Task: estimate the r2SCAN meta-GGA result for orthorhombic LiTlCoS₂ [Cccm].
Answer: V/N 21 Å^3/atom

Task: estimate the r2SCAN meta-GGA result for Na2LiNbO4 [C2221].
Answer: V/N 14 Å^3/atom

In experiments on AlN (P63mc), the volume is 10.43 Å³/atom (diffraction).
Q: What does r2SCAN meta-GGA give for tetragonal AlN [P4₂/mnm]?
A: The V/N is 11 Å^3/atom.

Q: What does r2SCAN meta-GGA give for WMoO6 [Pc] (no spin)?
A: The V/N is 13 Å^3/atom.

Task: estimate the r2SCAN meta-GGA result for orthorhombic TaNiBe [Cmcm].
Answer: V/N 12 Å^3/atom

Q: What does r2SCAN+rVV10 give for monoclinic Pb₃H₂S₃Br₂ [Cm]?
A: The V/N is 26 Å^3/atom.

Task: estimate the r2SCAN+U result for orthorhombic NaNiF₄ [Immm].
Answer: V/N 13 Å^3/atom

Task: estimate the r2SCAN meta-GGA result for NaCoGeO4 [P2/c].
Answer: V/N 11 Å^3/atom